At the DFT-r2SCAN level, C4HfNb2Ta (space group Cmmm) shows a calculated Eg of 0.0 eV.

At the HISS level, Al2NiSi (space group P63/mmc) shows a calculated Eg of 0.0 eV.

At the DFT-r2SCAN level, CdO (space group I4/m) (+2.4% uniaxial strain along [100]) shows a calculated Eg of 0.6 eV. Measurements on unstrained CdO (phase not stated) find a band gap of 0.84 eV (indirect).

According to vdW-DF, GeSi2Sn (space group Fmm2) (at 2 GPa) has a calculated Eg of 0.0 eV.

At the DFT-HSE06 level, IrAg2CuAl4 (space group P3m1) shows a calculated Eg of 0.0 eV.

At the DFT-r2SCAN level, AuGeLaY (space group Amm2) shows a calculated Eg of 0.0 eV.

At the SCAN level, AgCaN (space group P4_2/mmc) shows a calculated Eg of 0.6 eV.

At the DFT-HSE06 level, As2BeMgP2Sn2 (space group P1) (+2% biaxial strain in the (001) plane) shows a calculated Eg of 1.4 eV.

At the OFR2 level, Co2NiP6Si3 (space group C2) (+2.4% biaxial strain in the (010) plane) shows a calculated Eg of 0.0 eV.

According to HISS, Cu2Se2SiTe2Zn (space group Fmm2) (+1% uniaxial strain along [001]) has a calculated Eg of 1.4 eV.

According to AM05, C5SiTi4W2 (space group P3m1) (on the lattice of W2Mo4C5Si) has a calculated Eg of 0.0 eV.

At the HISS level, VFeSb (space group P63/mmc) (-3% uniaxial strain along [1-100]) shows a calculated Eg of 0.0 eV.

At the HISS level, InLiSSe (space group I2_12_12_1) (-3% uniaxial strain along [100]) shows a calculated Eg of 3.2 eV.

According to DFT-HSE06, BiCuO4 (space group Cmmm) (+1% biaxial strain in the (001) plane, other dimensions held) has a calculated Eg of 0.0 eV.

At the M08-HX level, AlGa2P3 (space group I-4m2) (at 6 GPa) shows a calculated Eg of 3.9 eV.

According to r²SCAN+rVV10, Rb2ZnF4 (space group I4/mmm) (on the lattice of Rb2CdF4) has a calculated Eg of 4.8 eV.

At the DFT-HSE06 level, NbTaV10 (space group C2/m) shows a calculated Eg of 0.0 eV.

According to LDA (VWN), SrMgAu2Ga2 (space group P-3m1) has a calculated Eg of 0.0 eV.

At the evGW@r²SCAN level, Al3InS6 (space group R3) (on the lattice of Sc3InS6) shows a calculated Eg of 2.2 eV.

According to DFT (LDA), AuAlO2 (space group Pna21) has a calculated Eg of 1.8 eV.

According to PBEsol0+SOC, Pb3S4Sn (space group R-3m) (at 2 GPa) (remark: doubtful: the k-mesh, or the interpolation on it, may be too coarse) has a calculated Eg of 0.5 eV.

At the OFR2 level, rock-salt CaO (space group Fm-3m) shows a calculated Eg of 3.8 eV. When it is measured, the band gap is 7.0 eV (NaCl type, approximate value).

According to r²SCAN+D3(BJ)-ATM, In3AlAs4 (space group P3m1) has a calculated Eg of 0.6 eV.

At the DFT-PBEsol level, MgZn2S2Se (space group P3m1) (+1% biaxial strain in the (0001) plane) shows a calculated Eg of 1.7 eV.

According to DFT-HSE06, Ag2S2Sr (space group I4_1/amd) (+2% uniaxial strain along [110], other dimensions held) has a calculated Eg of 3.1 eV.

At the DFT-HSE06 level, PbMg3SeTe3 (space group P3m1) (on the lattice of HgMg3SeTe3) shows a calculated Eg of 2.0 eV.

According to DFT (LDA), Hf2OSn2 (space group P-3m1) has a calculated Eg of 0.0 eV.

At the SCAN+rVV10 level, Ruddlesden-Popper O4Sr2Ti (+1.5% biaxial strain in the (110) plane, other dimensions held) shows a calculated Eg of 2.4 eV. Experimentally, unstrained O4Sr2Ti (I4/mmm) has a band gap of 3.25 eV (powder, photoelectrochemical photocurrent spectrum).

According to DFT-HSE06, Ga2AlAsSb2 (space group I-4m2) has a calculated Eg of 0.0 eV.

At the DD-r²SCANH level, Ba3In2As3P (space group C2) shows a calculated Eg of 1.7 eV.

At the SCAN level, In2AlP2As (space group P3m1) (-4.5% biaxial strain in the (0001) plane) shows a calculated Eg of 1.3 eV.

According to DD-r²SCANH, CaO4W (space group I4_1/a) (+2.25% shear strain between [001] and [110]) has a calculated Eg of 7.0 eV.